Simulation summary

Crystal & Symmetry & Case & Theory & Result & measured \\
\hline
rocksalt scandium monosulfide & - & - & r²SCAN & electron-phonon coupling constant λ 0.914; mean free path l$_{e}$ of conduction electrons at 300 K 2.606 nm & electron–phonon coupling constant = 0.61 (rocksalt, ceramic, by McMillan's formula, specific heat with McMillan formula) \\
LaRhGe$_{3}$ & #107 & - & GGA-PBEsol & a-axis length 4.399 angstrom; lattice constant c 10.02 angstrom; theoretical density 7.876 g/cm^3; nearest-neighbor distance averaged over all atoms 2.570 angstrom & a = 4.419, c = 10.049 Å (body-centred tetragonal, non-centrosymmetric, 300 K, powder XRD) \\
Au$_{2}$PdIn & #156 & - & PET-OMAD-S (machine-learned potential) & lowest Γ-point phonon frequency excluding acoustic modes (imaginary reported as negative) 60.45 cm-1 & - \\
alpha-titanium & #194 & under 9 GPa & r²SCAN & lowest Γ-point phonon frequency excluding acoustic modes (imaginary reported as negative) 146.7 cm-1 & - \\